compound & symmetry & theory & average volume per atom [A^3/atom] & experimental value \\
\hline
TaTiW$_{2}$ & #35 & GGA-PBE & 16.7 & - \\
Fe$_{3}$Ni$_{2}$ & #166 & GGA-PBEsol & 11.0 & - \\
ordered PbS$_{0.5}$Se$_{0.5}$ & #166 & GGA-PBE & 28.4 & - \\
Zn2CdSn3O6 & Cm & GGA-PBEsol & 16.8 & - \\
Al$_{2}$AsGa$_{4}$P$_{3}$Sb$_{2}$ & #8 & LDA & 22.7 & - \\
ordered Mg$_{0.5}$Cd$_{0.5}$F$_{2}$ & #123 & PET-MAD-S 1.6 (machine-learned potential) & 11.5 & - \\
OSn & #31 & PET-OMAD-S+D3(BJ) (machine-learned potential) & 16.5 & OSn (P4/nmm): volume 17.48 Å³/atom (diffraction) \\
Zn3CdTe4 & P-43m & SevenNet-0 (machine-learned potential) & 31.1 & - \\
ordered ScAl$_{1.5}$Ga$_{0.5}$ & #166 & PET-OMAD-S (machine-learned potential) & 17.4 & - \\
MgZnO2 & Cm & PET-OMat-S (machine-learned potential) & 12.3 & - \\
ZrPdSn & F-43m & PW91 & 21.8 & volume 21.05 Å³/atom (diffraction) \\
CdHg$_{3}$Mg$_{2}$Te$_{6}$ & #5 & PBE+D3 & 33.9 & - \\
Co4N & Pm-3m & PET-OMat-S (machine-learned potential) & 10.3 & - \\
ordered Mg$_{0.5}$Cd$_{0.5}$Sn$_{0.5}$Ge$_{0.5}$O$_{3}$ & #146 & GGA-PBEsol & 11.0 & - \\
Pd3In & Pm-3m & r²SCAN & 16.1 & - \\
Ag$_{2}$Cu$_{3}$Mg$_{3}$ & #21 & GGA-PBEsol & 15.2 & - \\
half-Heusler AsLiZn & #216 & GGA-PBEsol & 17.0 & - \\
BeCd$_{2}$Se$_{4}$Zn & #6 & PET-OMAD-S (machine-learned potential) & 23.6 & - \\
CaMgHfGe2 & Cmmm & PET-OMat-S (machine-learned potential) & 20.9 & - \\
Ge4SSe3 & Pmc21 & rev-vdW-DF2 & 22.8 & - \\
Ag$_{2}$Li$_{2}$OS & #71 & GGA-PBE & 17.7 & - \\
Al$_{2}$Ni$_{3}$Ti & #164 & GGA-PBEsol & 12.2 & - \\
AlN & #225 & GGA-PBEsol & 8.3 & AlN (P63mc): volume 10.43 Å³/atom (diffraction) \\
HfVO4 & P21/m & SevenNet-l3i5 (machine-learned potential) & 18.8 & - \\
GePtRuSi & #4 & r²SCAN & 14.1 & - \\
Al$_{2}$S$_{4}$Sr & #66 & PET-OMat-S+D3(BJ) (machine-learned potential) & 22.9 & - \\
Ge$_{5}$Pb & #4 & SCAN & 23.2 & - \\
ordered Zn$_{0.5}$Cd$_{0.5}$In$_{2}$O$_{4}$ & #216 & LDA & 13.1 & - \\
4H-SeZn & #186 & r²SCAN & 22.7 & SeZn (F-43m): volume 22.55 Å³/atom (diffraction) \\
ordered MgSn$_{0.5}$Ge$_{0.5}$O$_{2}$ & #6 & SevenNet-l3i5 (machine-learned potential) & 15.9 & - \\
LaSO & Cmce & SevenNet-0 (machine-learned potential) & 19.6 & volume 19.43 Å³/atom (diffraction) \\
ordered In$_{0.25}$Ga$_{0.75}$P$_{0.75}$Sb$_{0.125}$As$_{0.125}$ & #1 & r²SCAN & 22.8 & - \\